compound	space group	system	functional	remark	result	experiment
orthorhombic AlGaAsSb	Pmm2, #25	external pressure of 3 GPa	DFT (r2SCAN)	-	mean lattice thermal conductivity at 300 K 39.43 W/(m K); mean lattice thermal conductivity at 300 K with a single isotope of each element 40.15 W/(m K)	-
rhombohedral Cd$_{5}$SSe$_{3}$Te	R3m, #160	uniaxial strain ε = +1.2% along [11$\bar{2}$0]	DFT-PBEsol	-	volume 29 Å³ per atom	-
Pt4Se7S	P3m1	-	rev-vdW-DF2	-	density of states within about 0.4 eV of the Fermi level 0.261 states/eV per atom; energy of mixing from PtS2 and PtSe2 in the P-3m1 structure 4.228 meV/atom	-
triclinic AlGaHgTeSe$_{3}$	P1, #1	-	PET-OMAD-S+D3(BJ) (machine-learned potential)	-	shear modulus (Hill average) 20.56 GPa; Young's modulus (Hill average) 52.55 GPa; highest zone-centre vibration of the computed cell 377.0 cm⁻¹; energy of mixing from HgGaAlTe4 and HgGaAlSe4 in the I-4 structure 6.430 meV/atom; Poisson's ratio (Hill average) 0.278; longitudinal speed of sound in a polycrystal 3.300 km/s	-
orthorhombic TiNb$_{4}$N$_{5}$	Amm2, #38	-	DFT-PBEsol	-	formation energy -1.4 eV per atom	-
Ag3AuTeSe	Cm	-	r2SCAN+D3(BJ)	-	mean distance from Ag to its 6 nearest neighbours 2.821 Å; mean distance from Au to its 6 nearest neighbours 2.779 Å	-
cubic RuZrLiSb	F$\bar{4}$3m, #216	-	PET-OMAD-S (machine-learned potential)	-	longitudinal speed of sound in a polycrystal 5.167 km/s; transverse speed of sound in a polycrystal 2.757 km/s; elastic Debye temperature 362.1 K	-
rhombohedral AlTi$_{3}$Zr$_{2}$	R$\bar{3}$m, #166	-	r2SCAN+SOC	-	density of states within about 0.2 eV of the Fermi level 1.641 states/eV per atom	-
orthorhombic indium orthotantalate	Cmmm, #65	uniaxial strain ε = +2% along [100]	DFT (LDA)	-	energy relative to the unstrained cell 6.095 meV/atom; uniaxial stress, positive in tension 8.641 GPa	-
tetragonal Zn$_{2}$RhTa	P4mm, #99	-	PET-OMat-S (machine-learned potential)	-	shear modulus (Hill average) 46.53 GPa; Young's modulus (Hill average) 124.4 GPa; elastic constant C11 175.2 GPa; elastic constant C12 97.85 GPa; elastic constant C13 116.3 GPa; elastic constant C33 138.3 GPa	-
rhombohedral RhAg$_{2}$RbF$_{6}$	R$\bar{3}$, #148	+1.6% (11$\bar{2}$0) biaxial strain, out-of-plane dimension fixed	DFT-PBEsol	without LO-TO splitting	highest zone-center phonon frequency 489 cm⁻¹	-
tetragonal CuFr$_{5}$O$_{2}$Te	P4/mmm, #123	-3% isotropic strain within the (110) plane	PET-MAD-S 1.6 (machine-learned potential)	-	lowest optical phonon at the zone centre (negative if imaginary) 18.68 cm⁻¹	-
MgCdSSe	P3m1	-1% biaxial strain in the (0001) plane	PBEsol+D3	-	theoretical smallest direct gap 1.559 eV	-
tetragonal SnAlAgS$_{4}$	I$\bar{4}$, #82	-	hybrid DFT (HSE06)	-	theoretical smallest direct gap 2.898 eV	-
cubic MgS$_{2}$	Pa$\bar{3}$, #205	-	DFT (r2SCAN)	-	theoretical band gap 2.8 eV	-
TiRe	Pm-3m	-	DFT (r2SCAN)	-	formation energy -0.4 eV per atom	-
chalcopyrite BeSiP$_{2}$	-	-	DFT-PBEsol	doubtful	mean electronic relative permittivity 9.712; long-wavelength refractive index (mean over directions) 3.116	-
rhombohedral TiP$_{2}$S$_{6}$	R3, #146	-	HSE06+D3	-	volume 23 Å³ per atom	TiP2S6 (Fdd2): volume 24.13 Å³/atom (diffraction)
potassium barium tin iodide (K₂BaSnI₆)	R3	-1.6% strain applied along the [11-20] axis	DFT-PBEsol	-	energy relative to the unstrained cell 0.318 meV/atom; uniaxial stress, positive in tension -0.133 GPa	-
tetragonal Si$_{3}$CGe$_{2}$	I$\bar{4}$m2, #119	uniaxial strain ε = -3.6% along [110]	PET-OMAD-S (machine-learned potential)	-	energy relative to the unstrained cell 7.330 meV/atom; uniaxial stress, positive in tension -3.672 GPa	-
AuSnSb	F-43m	-	hybrid DFT (HSE06)	doubtful	density of states within about 0.4 eV of the Fermi level 0.253 states/eV per atom	-
YCo2Ge2	I4/mmm	-1.5% biaxial strain in the (001) plane	DFT-PBEsol	-	volume 15 Å³ per atom	-
tetragonal TaTiHfN$_{3}$	I4mm, #107	-	DFT (r2SCAN)	-	volume 11 Å³ per atom	-
HfTi3N2	Imma	-	vdW-DF3-opt2	-	formation energy -1.4 eV per atom	-
orthorhombic Rh$_{2}$MoW	Cmmm, #65	-	MS2	-	density of states within about 0.2 eV of the Fermi level 0.534 states/eV per atom	-
cubic GaY$_{3}$N	Pm$\bar{3}$m, #221	-	hybrid DFT (HSE06)	-	density of states within about 0.4 eV of the Fermi level 0.336 states/eV per atom	-
HfZr2Se6	P-31m	-	r2SCAN+rVV10	-	highest zone-centre vibration of the computed cell 242.9 cm⁻¹	-
RbYSe2	R3m	-	DFT (r2SCAN)	-	density 4.466 g/cm³; mean distance to the nearest neighbour 3.025 Å; lattice constant a 4.206 Å; lattice constant c 24.20 Å; mean distance from the Rb site to its 6 nearest neighbours 3.456 Å	-
tetragonal GaZn$_{2}$CuTe$_{4}$	I$\bar{4}$2m, #121	-	DFT-PBEsol	without LO-TO splitting	highest zone-center phonon frequency 200 cm⁻¹	-
tetragonal NbTi$_{2}$ZrGe$_{2}$	P4mm, #99	-	DFT-PBEsol	-	density of states within about 0.2 eV of the Fermi level 0.767 states/eV per atom; shear modulus (Hill average) 69.78 GPa; Young's modulus (Hill average) 181.7 GPa; elastic constant C11 204.1 GPa; elastic constant C12 148.6 GPa; elastic constant C13 92.44 GPa	-
orthorhombic Ga$_{2}$Al$_{2}$YSr	Imm2, #44	-	r2SCAN+D3(BJ)	-	volume 21 Å³ per atom	-
trigonal SnPtTe$_{3}$S	P3m1, #156	-	rVV10	-	volume 27 Å³ per atom	-